Calculated properties

According to DFT-PBEsol, the Zr-Sc-Bi compound ZrSc7Bi4 (space group I-42m) (on the lattice of ZrSc7Sb4) (remark: without LO-TO splitting) has a highest optical phonon frequency at Γ of 280 cm⁻¹.
According to DFT-r2SCAN, In4PSb3 (space group R3m) (-3% biaxial strain in the (0001) plane) (remark: without LO-TO splitting) has a highest optical phonon frequency at Γ of 304 cm⁻¹.
According to PET-OMat-S (machine-learned potential), HZnOF (space group Pnma) (+4.5% shear strain between [100] and [010]) (remark: without LO-TO splitting) has a highest optical phonon frequency at Γ of 3529 cm⁻¹.
According to DFT-r2SCAN, AlB2P2As (space group Imm2) (remark: without LO-TO splitting) has a highest optical phonon frequency at Γ of 713 cm⁻¹.
According to DFT-r2SCAN, SrIn5 (space group P6/mmm) (+3.38% shear strain between [11-20] and [0001]) (remark: without LO-TO splitting) has a highest optical phonon frequency at Γ of 127 cm⁻¹.
At the MACE-MPA-0 (machine-learned potential) level, Nb2GaC MAX phase (+1.5% biaxial strain in the (0001) plane) (remark: without LO-TO splitting) shows a highest optical phonon frequency at Γ of 491 cm⁻¹.
According to HSE06+D3(BJ), Nb2O2IBr3 (space group P1) (+2% uniaxial strain along [010]) (remark: without LO-TO splitting) has a highest optical phonon frequency at Γ of 525 cm⁻¹.
According to SevenNet-l3i5 (machine-learned potential), the Ca-Ru-Zn compound Ca2RuZn6 (space group P-3m1) (remark: without LO-TO splitting) has a highest optical phonon frequency at Γ of 211 cm⁻¹.
According to DFT-PBEsol, SbAl3As4 (space group P3m1) (remark: without LO-TO splitting) has a highest optical phonon frequency at Γ of 356 cm⁻¹.
At the DFT-PBEsol level, tin iridium fluoride (SnIrF6) (space group R-3) (on the lattice of PbIrF6) (remark: without LO-TO splitting) shows a highest optical phonon frequency at Γ of 532 cm⁻¹.
At the DFT (LDA) level, CS2 (space group Pa-3) (remark: without LO-TO splitting) shows a highest optical phonon frequency at Γ of 1537 cm⁻¹. When CS2 (Cmce) is measured, the highest zone-centre phonon is 1530 cm⁻¹ (ATR infrared).
According to PET-OMat-S (machine-learned potential), InGa3Sb2As2 (space group P3m1) (remark: without LO-TO splitting) has a highest optical phonon frequency at Γ of 236 cm⁻¹.
According to PET-MAD-S 1.6 (machine-learned potential), Cd3Hg2S4Te (space group Imm2) (+1.5% biaxial strain in the (100) plane) (remark: without LO-TO splitting) has a highest optical phonon frequency at Γ of 262 cm⁻¹.
According to DFT-r2SCAN, Ba2Zn4Al2SiGe (space group Amm2) (remark: without LO-TO splitting) has a highest optical phonon frequency at Γ of 324 cm⁻¹.
According to DFT-PBEsol, the Al-Nb-Mo compound AlNbMo4 (space group P-3m1) (remark: without LO-TO splitting) has a highest optical phonon frequency at Γ of 379 cm⁻¹.
At the DFT-r2SCAN level, the Hf-Ir-Cu compound HfIrCu (space group Cmcm) (remark: without LO-TO splitting) shows a highest optical phonon frequency at Γ of 232 cm⁻¹.
According to DFT-r2SCAN, Mg2C (space group Fm-3m) (-1.5% biaxial strain in the (001) plane) (remark: without LO-TO splitting) has a highest optical phonon frequency at Γ of 440 cm⁻¹.
At the DFT-PBEsol level, Pd3CuAg2O6 (space group P2/m) (remark: without LO-TO splitting) shows a highest optical phonon frequency at Γ of 605 cm⁻¹.
At the DFT-HSE06 level, NiAs-type SnCu (+1.2% biaxial strain in the (10-10) plane) (remark: without LO-TO splitting) shows a highest optical phonon frequency at Γ of 212 cm⁻¹.
According to DFT-PBEsol, indium aluminum antimonide (InAl3Sb4) (space group Pmm2) (remark: without LO-TO splitting) has a highest optical phonon frequency at Γ of 324 cm⁻¹.
At the PET-MAD-S 1.6 (machine-learned potential) level, lithium radium antimonide (Li4RaSb2) (space group R-3m) (+1% biaxial strain in the (0001) plane) (remark: without LO-TO splitting) shows a highest optical phonon frequency at Γ of 346 cm⁻¹.
According to rVV10, SnMoTe4 (space group Pmmn) (remark: without LO-TO splitting) has a highest optical phonon frequency at Γ of 202 cm⁻¹.
According to EAM (force field), Ru (-1% uniaxial strain along [1-100]) (remark: without LO-TO splitting) has a highest optical phonon frequency at Γ of 319 cm⁻¹.
At the DFT-HSE06 level, LaYCdZn (space group P4mm) (remark: without LO-TO splitting) shows a highest optical phonon frequency at Γ of 137 cm⁻¹.
At the r2SCAN+D3(BJ) level, PS (space group C2/c) (remark: without LO-TO splitting) shows a highest optical phonon frequency at Γ of 471 cm⁻¹.
At the SOGGA11 level, sodium yttrium bismuth selenide (Na2YBiSe4) (space group P2/m) (on the lattice of Na2AcBiSe4) (remark: without LO-TO splitting) shows a highest optical phonon frequency at Γ of 194 cm⁻¹.
According to optB86b-vdW, the Ta-Pt compound TaPt2 (space group I4/mmm) (remark: without LO-TO splitting) has a highest optical phonon frequency at Γ of 177 cm⁻¹.
At the DFT-r2SCAN level, In5GaP4Sb2 (space group C222) (+0.5% uniaxial strain along [010]) (remark: without LO-TO splitting) shows a highest optical phonon frequency at Γ of 327 cm⁻¹.
According to DFT-HSE06, the Au-Sn compound Au7Sn (space group Fm-3m) (remark: without LO-TO splitting) has a highest optical phonon frequency at Γ of 138 cm⁻¹.
According to DFT-r2SCAN, the Ti-Ir-Rh-Sn compound TiIrRhSn (space group I-4m2) (remark: doubtful: differences from other cells or methods may come from unequal k-meshes, smearings or other settings; without LO-TO splitting) has a highest optical phonon frequency at Γ of 258 cm⁻¹.
At the DFT-r2SCAN level, the Rh-Sn compound Rh3Sn (space group I4/mmm) (-1% biaxial strain in the (100) plane) (remark: without LO-TO splitting) shows a highest optical phonon frequency at Γ of 226 cm⁻¹.
According to PET-OMat-S+D3(BJ) (machine-learned potential), hafnium sulfide (HfS3) (space group P21/m) (+2% uniaxial strain along [100]) (remark: without LO-TO splitting) has a highest optical phonon frequency at Γ of 516 cm⁻¹. Experimentally, unstrained HfS3 (monoclinic P2_1/m, P21/m) has a highest zone-centre phonon of 524 cm⁻¹ (single crystal, 300 K, Raman).